First-principles data

Calculations on AgSb2F12 [P-1] (+0.8% biaxial strain in the (001) plane) with r²SCAN+D3(BJ) yield a mean atomic volume of 14.2 Å³/atom. As measured, unstrained AgSb2F12 (P-1) has a volume of 14.65 Å³/atom (diffraction).

Calculations on Ge2 Ru1 Ta5 [P-4m2] with HSE06 yield a mean atomic volume of 16.3 Å³/atom.

With PBEsol+SOC, we obtain for Pt2PbGa2 [P63/mmc] a density of states within about 0.2 eV of the Fermi energy of 0.369 states/eV per atom.

With vdW-DF3-opt1, we obtain for Ag1 Pd4 [R-3m] (+2% uniaxial strain along [11-20]) a calculated E_gap of 0.00 eV.

Calculations on C7H8Cl2O4 [C2] with HSE06+D3 yield a calculated lowest direct band-gap energy E_dir of 5.352 eV.

Calculations on C1 Hf3 N2 Zr1 [R3m] (+3% uniaxial strain along [11-20]) with v2-sregTM yield a density of states within about 0.2 eV of the Fermi energy of 0.399 states/eV per atom.

With LDA, we obtain for δ-WN (+1.5% uniaxial strain along [0001]) a mean atomic volume of 10.0 Å³/atom. In experiments on unstrained WN (P-6m2), the volume is 10.23 Å³/atom (diffraction).

Calculations on In1 Rh2 U2 [P4/mbm] with PBEsol yield a mean atomic volume of 19.8 Å³/atom.

Calculations on H1 K1 O3 S1 [P-1] with SCAN (remark: doubtful) yield an orientationally averaged effective hole mass (harmonic average) of 4.458 m0.

With r²SCAN+rVV10, we obtain for Ni2 Sc1 [Fd-3m] a density of states within about 0.2 eV of the Fermi energy of 0.671 states/eV per atom.

With r2SCAN, we obtain for MnRuCo3Ni3 [Amm2] a magnetic moment per atom of 1.49 Bohr magnetons per atom.

Calculations on Al6 Fe1 Ga2 [P-62m] with SCAN yield a density of states within about 0.2 eV of the Fermi energy of 0.293 states/eV per atom, a spin polarization near EF of 2.40 % and a maximum local spin moment of 0.913 μB.

Calculations on Au1 Cd1 Y4 Zn2 [Pmm2] (+2.25% biaxial strain in the (100) plane) with SevenNet-0 (machine-learned potential) yield a mean atomic volume of 24.4 Å³/atom.

Calculations on CsCl-type RhFe with PBEsol yield a mean atomic volume of 13.2 Å³/atom. In experiments on RhFe (Pm-3m), the volume is 13.41 Å³/atom (diffraction).

With optPBE-vdW, we obtain for Al2 In3 P5 [R3m] an average electron effective mass of 0.11 m0.

With WC, we obtain for Cu5 Ni2 Rh1 [C2/m] (remark: doubtful: it includes the strain energy of another functional's geometry) an enthalpy of formation of 0.06 eV per atom.

With PBEsol, we obtain for Bi1 O6 Pb2 Ta1 [I4/m] an enthalpy of formation of -1.74 eV per atom.

Calculations on MgY2Ni9 [R3m] (-0.75% biaxial strain in the (10-10) plane) with PBEsol yield a c of 23.49 Å, a calculated density of 7.636 g/cm3, an avg. NN distance rNN of 2.487 Å, a shortest Ni–neighbor distance in the first coordination shell of 2.380 Å, a d_max from Ni to its first coordination shell of 2.443 Å and a relative change in the (10-10) interplanar spacing of 0.686 %.

Calculations on Co1 Ni1 Ru1 [P3m1] with SevenNet-0 (machine-learned potential) (remark: without LO-TO splitting) yield a highest optical phonon frequency at Γ of 308 1/cm.

With PBEsol, we obtain for Cr2 Rh3 [I4/mmm] a mean atomic volume of 13.2 Å³/atom.

Calculations on Heusler Co2MnGa [Fm-3m] (+3.6% biaxial strain in the (001) plane) with AM05 yield a magnetic moment per atom of 1.03 Bohr magnetons per atom. In experiments on unstrained Co2MnGa (Fm-3m), the saturation moment per atom is 1.018 μB (single crystal, 5 K, SQUID magnetometry).

Calculations on CSe2 [Pa-3] with rVV10 yield a relative energy vs. the Pnma polymorph of 6.23 meV atom⁻¹.

Calculations on La2Ni4ZnGa3 [P-4m2] with MACE-MPA-0 (machine-learned potential) yield a lowest Γ-point phonon frequency excluding acoustic modes (imaginary reported as negative) of 25.10 1/cm.

With LAK, we obtain for Ga2 O2 Ti5 Zr1 [Amm2] (remark: doubtful: it includes the strain energy of another functional's geometry) an enthalpy of formation of -1.38 eV per atom.